Simulation summary

Calculations on In2Ga3P2As3 (R3m) with WC (remark: doubtful: it includes the strain energy of another functional's geometry) yield a formation energy of -0.26 eV per atom.
Calculations on NaRuF₆ (sodium ruthenium fluoride) (R-3) (biaxially strained by +0.5% in the (0001) plane) with PBEsol (remark: doubtful: it relaxed to a cell whose proportions differ from the given one's by over 8%) yield a largest spin moment on one atom of 1.722 μB, an energy relative to the unstrained cell of 0.013 meV/atom and a mean in-plane stress, positive in tension of 0.044 GPa.
With B3PW91, we obtain for PbSi₅ (lead silicide) (C2/m) (biaxially strained by +2.4% in the (001) plane) a calculated band gap of 1.03 eV.
Calculations on TaTiS₃Se (P3m1) with rVV10 yield a density of states within about 0.2 eV of the Fermi level of 0.448 states/eV per atom, a shear modulus (Hill average) of 26.99 GPa, a Young's modulus (Hill average) of 67.24 GPa, an elastic constant C11 of 135.8 GPa, an elastic constant C12 of 32.97 GPa and an elastic constant C13 of 14.94 GPa.
Calculations on MgScMoO₄ (magnesium scandium molybdenum oxide) (Imma) with r2SCAN+D3(BJ) yield a density of states within about 0.4 eV of the Fermi level of 0.365 states/eV per atom.
With rev-vdW-DF2, we obtain for LaAl₂Ge₂ (lanthanum aluminum germanide) (P-3m1) a volume of 23.0 Å³ per atom. In experiments on it, the volume is 22.43 Å³/atom (diffraction).
Calculations on intermetallic Sc₈Zr₂MgZn (I4/mmm) with r2SCAN yield a density of 3.766 g/cm³, a mean distance to the nearest neighbour of 3.084 Å, a lattice constant a of 4.635 Å, a lattice constant c of 25.93 Å and a mean distance from the Mg site to its 12 nearest neighbours of 3.080 Å.
With SCAN, we obtain for Al₂Au₂SeS₃ (Cm) (with the lattice vectors of Au₂Ga₂SeS₃) a calculated band gap of 2.30 eV.
With Hartree-Fock, we obtain for CuZn₂GaTe₄ (copper zinc gallium telluride) (I-42m) a lowest optical phonon at the zone centre (negative if imaginary) of 59.59 cm⁻¹.
With TPSSh, we obtain for Cu₂HgSnS₄ (copper mercury tin sulfide) (I-42m) (uniaxial [100] strain of -1.6%) a calculated band gap of 0.42 eV. Measurements on unstrained Cu2HgSnS4 (I-42m) find a band gap of 0.9 eV (powder, diffuse reflectance).
With PET-OMat-S (machine-learned potential), we obtain for Pb4SSe2Te (P2/m) (+0.8% biaxial strain in the (001) plane) (remark: without LO-TO splitting) a highest zone-center phonon frequency of 154 cm⁻¹.
With SCAN+rVV10, we obtain for TaWNb₂S₈ (tantalum tungsten niobium sulfide) (P3m1) a calculated band gap of 0.00 eV.
Calculations on AgInTe₂ (silver indium telluride) (I-42m) with r2SCAN (remark: without LO-TO splitting) yield a highest zone-center phonon frequency of 207 cm⁻¹. When AgInTe2 (I-42d) is measured, the highest zone-centre phonon is 168 cm⁻¹ (far-infrared reflectivity).
Calculations on Mg₄S₂SeTe (C2/m) with HSE06 yield a formation energy of -1.33 eV per atom.
With HSE06, we obtain for Al₆PAs₂Sb₃ (P3m1) a calculated band gap of 1.14 eV.
Calculations on Mg₂Cd₂HgTe₅ (magnesium cadmium mercury telluride) (R3m) with PET-OMat-S (machine-learned potential) yield a shear modulus (Hill average) of 12.44 GPa, a Young's modulus (Hill average) of 33.33 GPa, an elastic constant C11 of 55.95 GPa, an elastic constant C12 of 27.23 GPa, an elastic constant C13 of 22.52 GPa and an elastic constant C33 of 56.10 GPa.
Calculations on Cd3ZnO4 (Pm) (+3.6% shear strain between [001] and [010]) with PET-OMAD-S (machine-learned potential) yield a lowest optical phonon at the zone centre (negative if imaginary) of 45.47 cm⁻¹.
Calculations on TlCu₃Se₂ (thallium copper selenide) (C2/m) with LDA yield a formation energy of -0.11 eV per atom.
Calculations on LaYW₂N₆ (lanthanum yttrium tungsten nitride) (Amm2) with HSE06 yield a calculated smallest direct gap of 2.338 eV.
With r2SCAN+rVV10, we obtain for Ni₃Fe₃Sb₂As (P-6) (remark: not the ground state) a net magnetic moment of 0.89 μB per atom.
With WC, we obtain for intermetallic NbAgNi₄ (F-43m) a density of states within about 0.2 eV of the Fermi level of 0.675 states/eV per atom.
With PET-OMat-S (machine-learned potential), we obtain for intermetallic LaIrRh (Imma) a bulk modulus of 145 GPa.
Calculations on Ca3Al2As4 (C2/c) with LDA yield a volume of 23.0 Å³ per atom.
With PBEsol, we obtain for KLi₂F₃ (potassium lithium fluoride) (Immm) a lowest optical phonon at the zone centre (negative if imaginary) of 125.9 cm⁻¹.